First-principles data

Ti₃Ru₄Al (Pmmm, No. 47) / r2SCAN meta-GGA / average volume per atom 14.1 Å³ per atom
Ti₄WRu (P4/mmm, No. 123) / MACE-MPA-0 (machine-learned potential) (remark: without LO-TO splitting) / maximum zone-center phonon frequency (no LO-TO splitting) 289 cm^-1
BaNb₂O₆ (C2/m, No. 12), uniaxial [001] strain of -0.8% / HSE06 hybrid DFT / average volume per atom 15.6 Å³ per atom [experimental value: unstrained BaNb2O6 (P21/c): volume = 13.86 Å³/atom (diffraction)]
BaPdSb₂ (Cmcm, No. 63) / HSE06 hybrid DFT / ΔH_f -0.95 eV atom⁻¹